## tetragonal ZnCuAgSiSe4 (I-4), -0.5% biaxial strain in the (100) plane
GGA-PBEsol results
remark: without LO-TO splitting
top zone-centre optical mode: 392 cm^-1

## monoclinic MgNi4Sb (C2/m), on the lattice of Ni4ZnSb
HSE results
computed energy gap: 0.0 eV

## Sc2AgZn (P4/mmm)
HSEsol results
density of states within about 0.2 eV of the Fermi energy: 0.564 states/eV per atom
average electron speed at the Fermi level: 4.329 10⁵ m/s

## Tl4H2SeSBr2 (Pm)
AM05 results
computed energy gap: 1.7 eV

## trigonal Pt2Sn3S8Se2 (P3m1)
optPBE-vdW results
effective mass of electrons: 0.50 m₀

## tetragonal CaF2 (P42/mnm)
GGA-PBEsol results
frequency of the lowest Γ-point optical mode (negative values denote imaginary frequencies): 41.55 cm^-1
mean κ_lat (T = 300 K): 8.103 W/m-K
in-plane (⊥ c) lattice thermal conductivity at 300 K: 6.748 W/m-K
c-axis κ_lat at 300 K: 10.81 W/m-K
κ_l,avg (300 K, no isotope scattering): 8.130 W/m-K
experiment: CaF2 (Fm-3m): thermal conductivity 10 W/(m K) (295 K); CaF2 (cubic, Fm-3m): thermal conductivity 9.71 W/(m K) (single crystal, 309 K); CaF2 (phase not stated): thermal conductivity 9.7 W/(m K) (298 K, undoped)

## orthorhombic Ir2Ta (Cmcm)
r²SCAN results
λ_e-ph: 0.588
electronic mean free path at T = 300 K: 4.203 nm

## monoclinic Cu2SbPS8 (C2)
vdW-DF3-opt2 results
computed lowest direct band-gap energy E_dir: 0.891 eV

## Rb2TeBr6 (I4/m)
r²SCAN results
remark: without LO-TO splitting
top zone-centre optical mode: 190 cm^-1

## hexagonal WTi2C2Si (P63mc)
WC results
density of states within about 0.4 eV of the Fermi energy: 0.364 states/eV per atom

## MnTe2 (P63/mmc)
rVV10 results
remark: not the ground state
average volume per atom: 27 Å³ per atom
experiment: MnTe2 (Pa-3): volume 27.89 Å³/atom (diffraction)

## orthorhombic CdSr2PSb (Cmc21), on the lattice of Sr2CdAsSb
GGA-PBEsol results
remark: without LO-TO splitting
top zone-centre optical mode: 225 cm^-1